MgBe$_2$N$_2$ in P-3m1, at 4.5 GPa by PBEsol+D3(BJ) => computed energy gap 4.23 eV
L12 trinickel silicide, under uniaxial strain of -1.6% in the [111] direction by DFT (PBEsol) => computed energy gap 0.00 eV [experiment: unstrained Ni3Si (Pm-3m): band gap = 0 eV (metallic, no gap)]
CaCN2 in R-3m by AM05 => computed energy gap 3.64 eV
wurtzite cadmium sulfide in P6$_3$mc by GW (G0W0 from PBE) => computed energy gap 2.04 eV [experiment: band gap = 2.42 eV (bulk)]
antifluorite sodium telluride, +1.6% strain along [110], no Poisson relaxation by GW (G0W0 from PBE) => computed energy gap 3.43 eV
Ge$_2$SiC in P-4m2, under uniaxial strain of -2% in the [001] direction by DFT (PBEsol) => computed energy gap 0.00 eV
w-boron nitride, +0.75% [11-20]/[0001] shear strain by GW (G0W0 from PBEsol) => computed energy gap 6.72 eV [experiment: unstrained BN (hexagonal, P63/mmc): band gap = 5.97 eV (single crystal)]
ordered Ta$_{0.5}$Nb$_{0.5}$N in P-6m2, 2/2 superlattice by rSCAN => computed energy gap 0.00 eV
rock-salt NaBr in Fm-3m by HSE06@PBE => computed energy gap 5.33 eV [experiment: band gap = 7.5 eV (rock-salt, approximate)]
AlN (aluminum nitride) in F-43m by GW (G0W0 from PBE) => computed energy gap 4.78 eV [experiment: band gap = 5.34 eV (zincblende)]
SrBi$_2$O$_6$ in P-31m, at the lattice parameters of SrSb$_2$O$_6$ by HSE06@PBE => computed energy gap 3.54 eV [experiment: unstrained SrBi2O6 (P-31m): optical gap = 2.0 eV (diffuse reflectance)]
antifluorite Li2Te in Fm-3m by HSE06@PBE => computed energy gap 3.11 eV
ordered InSb$_{0.25}$As$_{0.75}$ in P-43m by DFT (PBE) => computed energy gap 0.00 eV
rock-salt strontium sulfide in Fm-3m, at 4 GPa by r2SCAN meta-GGA => computed energy gap 2.76 eV [experiment: SrS (face-centred cubic, Fm-3m) at ambient pressure: band gap = 4.3 eV]
AlB2-type NbB2 in P6/mmm, -1% uniaxial strain along [0001] by DFT (PBEsol) => computed energy gap 0.00 eV [experiment: unstrained NbB2 (AlB2 type, P6/mmm): band gap = 0 eV (a metal, no gap)]
Heusler NbRu$_2$Al, at 9 GPa by r2SCAN meta-GGA => computed energy gap 0.00 eV
RuMo3N4 in P-6m2 by r²SCAN+SOC => computed energy gap 0.00 eV
rock-salt zinc oxide in Fm-3m by r2SCAN meta-GGA => computed energy gap 1.57 eV [experiment: ZnO (P63mc): band gap = 3.34 eV]
zinc-blende aluminum antimonide by HSEsol => computed energy gap 1.76 eV [experiment: band gap = 1.63 eV (300 K, bulk)]
MgZnSSe in Pmm2, +1.6% biaxial strain in the (010) plane by PW91 => computed energy gap 1.90 eV
rock-salt SrTe in Fm-3m, +1.6% biaxial strain in the (001) plane by WC => computed energy gap 1.63 eV [experiment: unstrained SrTe (Fm-3m): smallest direct gap = 3.6 eV (optical spectroscopy)]
LiZnSb (lithium zinc antimonide) in P4/nmm by LDA (VWN) => computed energy gap 0.00 eV
NaSbF$_6$ (sodium hexafluoroantimonate) in Fm-3m, +3% strain along [111], no Poisson relaxation by HSE06@PBE => computed energy gap 7.66 eV
Ti$_2$NbCN$_2$ in P3m1 by DFT-LDA => computed energy gap 0.00 eV
rock-salt zirconium carbide, at 6 GPa by DFT-LDA => computed energy gap 0.00 eV
alpha-titanium in P6$_3$/mmc, (0001) in-plane biaxial strain of -2.4%, no out-of-plane cell relaxation by r2SCAN meta-GGA => computed energy gap 0.00 eV [experiment: unstrained Ti (P63/mmc): band gap = 0 eV (a metal, no gap)]
LiMgP in F-43m, at the lattice parameters of LiMgAs by HSE06 hybrid DFT => computed energy gap 2.23 eV [experiment: unstrained LiMgP (cubic MgAgAs type (C1b, half-Heusler), F-43m): band gap = 2.3 eV (powder, 300 K, UV-Vis diffuse reflectance)]
RuCuTi$_2$ in P4/mmm by revPBE => computed energy gap 0.00 eV
Li$_2$CN$_2$ (lithium cyanamide) in I4/mmm, at 3 GPa by rSCAN => computed energy gap 4.10 eV
ordered Sc$_{0.5}$Al$_{0.5}$N in R-3m, biaxial ε$_∥$ = +1.6%, (0001) plane by HSE06 hybrid DFT => computed energy gap 1.91 eV
half-Heusler LiInSi by MS2 => computed energy gap 0.31 eV
B3 beryllium selenide by GW (G0W0 from PBE) => computed energy gap 3.77 eV [experiment: band gap = 4.3 eV (adamantine, 300 K)]